Compound, Symmetry, System, expt., Theory, Remark, Result
Hf2(O2)F6, Cmmm, -, -, BSE on r2SCAN, -, oxygen K-edge XANES linear dichroic signal 18.18 Mb; BSE depth of the lowest-energy O K-edge XAS peak below the CBM 4.9 eV
Li₂PdH₃, Cmcm, -, -, r²SCAN, -, average volume per atom 8.0 Å3/atom
Rb3AgAu3, Cmcm, -, -, r2SCAN+rVV10, -, lowest zone-centre optical mode frequency 22 cm⁻¹; maximum zone-center phonon frequency without the nonanalytic correction 152 cm⁻¹
K₃WN₃, Cmcm, -, -, r²SCAN, -, ρ 4.10 g/cc; energy above the convex hull of competing phases -43 meV per atom; cohesion energy 4.14 eV atom⁻¹
SiB₆, R3̄m, -, SiB6 (Pm-3m): volume = 10.06 Å³/atom (diffraction), r²SCAN, -, average volume per atom 9.2 Å3/atom
Li₂CuVO₄, Pmn2₁, -, -, HSE06, -, ΔEf -2.06 eV atom⁻¹
CoGa₃O₆, R3̄, temperature: 300, -, "Boltzmann equation in PET-MAD, on a structure that the potential relaxed and DFT didn't", -, "wave-like tunneling fraction of κL at 300 K from the Boltzmann transport equation with a machine learning potential 7.48 %; relative weight of the four-phonon channel in the scattering of phonons that carry heat, from MLIP-based Boltzmann transport at 300 K 4.5 %; mean free path above which phonons carry half of the heat at 300 K (Boltzmann transport, machine-learned potential) 60.6 nm; aa component of the lattice thermal conductivity tensor at 300 K (phonon Boltzmann equation, ML interatomic potential) 10.58 W/(m K); b-axis lattice thermal conductivity at 300 K (machine-learned interatomic potential, phonon BTE) 10.58 W/(m K); κL,c(300 K) from MLIP + phonon BTE 8.70 W/(m K)"
Ti4N5, I4/m, "double counting: following, bands: r2scan, kelvin: 600, wavelength: 5000", -, r2SCAN+DMFT at 600 K with no U on the anions, -, computed paramagnetic-state gap in the dynamical mean-field theory calculation of optical properties 0.0 eV; reflectivity at 5000 nm (DMFT) 92 %; optical absorption coefficient α at λ = 5000 nm (DMFT) 32.0 per μm; DMFT optical spectral weight below 0.5 eV relative to band theory 92 %; share of incident solar energy absorbed by a flat surface in DMFT 63 %; DMFT luminous transmittance of a 10 nm thick metallic film 43 %
La2W3O12, C2/c, -, -, HSE06, -, average volume per atom 15.3 Å3/atom
calcite LuBO₃(101̄7) surface, R3̄c, -, -, r²SCAN, -, surface formation energy 1.19 J/m²
AgAl3Sb2Te2, P-4m2, temperature: 300, -, HSE06, -, "κL along the highest-κL direction (BTE, HSE06, 300 K) 5.31 W/(m K); average isotopically pure lattice thermal conductivity at 300 K (BTE, HSE06) 4.23 W/(m K); relative weight of the four-phonon channel in the scattering of phonons that carry heat, from HSE06-based Boltzmann transport at 300 K 21.8 %; mean free path above which phonons carry half of the heat at 300 K (Boltzmann transport, HSE06) 37.6 nm; κL along a at 300 K (HSE06, BTE) 5.31 W/(m K); HSE06-BTE κl ∥ b at 300 K 5.31 W/(m K)"
HfB2O5, P21/c, -, -, "r2SCAN, at 300 K with vibrations", -, phonon-corrected volume V at 300 K from the r2SCAN meta-GGA 8.58 Å3/atom
AgGaSi₂As₄, I4̄, -, -, r²SCAN, -, average volume per atom 22.3 Å3/atom
La2BeAl2O7, P-421m, -, -, HSE06, -, average volume per atom 12.7 Å3/atom
MgHf6N8, Fm-3m, -, -, r²SCAN, -, shear modulus μ 189 GPa; Young modulus 455 GPa
TiTaO₄(102) surface, I4̄m2, -, -, PBEsol, -, surface formation energy 0.99 J/m²
InGeP, Pmn21, (010) surface, -, r2SCAN+rVV10, -, valence band maximum below the vacuum level 5.00 eV
Li6Zn2In4Ga8Se12S5, P-3m1, -, -, "r2SCAN with independent particles and HSE06's gap, at long wavelengths", -, static birefringence Δn (IPA) 0.023; zero-frequency IPA refractive index n(0) 2.57
LaZrN₂, Fd3̄m, -, -, r²SCAN, -, polarization contrast in reflectance at 555 nm 0 points
pyrochlore La2Ti2O7, Fd-3m, -, La2Ti2O7 (P21): volume = 12.65 Å³/atom (diffraction), HSE06, -, average volume per atom 12.8 Å3/atom
Ni(ClO4)Cl, C2/c, -, -, r2SCAN+U, -, ρ 3.17 g/cc; energy above the convex hull of competing phases 84 meV per atom
SrB₅C, P4mm, -, -, r²SCAN, -, shear modulus μ 139 GPa; Young modulus 330 GPa
GeOsS, Pmn2₁, -, -, "HSE06 with spin-orbit coupling where it matters, over all directions", -, me* 0.69 m_0
CuBe, P2₁3, spin-orbit: if heavy, -, r2SCAN with the coupling to phonons, -, "r2SCAN electronic specific heat coefficient γ, including any spin-orbit correction 2.36 mJ/(mol K²)"
MgPtO₃, C2/m, -, -, r²SCAN, -, average volume per atom 11.2 Å3/atom
MgGaAlGeAs₄, I4̄, -, -, "r2SCANh, of the electrons alone, at long wavelengths", -, Δn 0.053; optical refractive index 3.056
CsRbIr₂Ta₂O₁₂(101) surface, Imm2, -, -, r²SCAN, may be polar, surface formation energy 0.90 J/m²
Cr₂SiO₅, P1̄, temperature: 600, -, Boltzmann equation in the hybrid HSE06, without scattering by spins, orientation-averaged phonon thermal conductivity at 600 K calculated with the HSE06 hybrid functional 14.2 W/(m K); HSE06 Boltzmann-transport lattice thermal conductivity κl along the poorest-conducting direction at 600 K 13.02 W/(m K); max-to-min anisotropy ratio of the phonon thermal conductivity at 600 K from HSE06 BTE calculations 1.24
W8Mo3Te6S16, P321, -, -, HSE06+D3, -, average volume per atom 19.3 Å3/atom
Cs₃TlHf₂O₆, Ama2, -, -, r²SCAN, -, bulk modulus 35 GPa
CaGe₃Si₄, P3̄m1, -, -, "Meep, on r2SCAN with the gap of HSE06", -, wire-grid polarizer extinction ratio at 365 nm 48.7 dB; optical transmission through the wire-grid polarizer (WGP) at 365 nm 53 %
DySi₃O, P3̄m1, -, -, r2SCAN+rVV10, -, ΔEf -1.46 eV atom⁻¹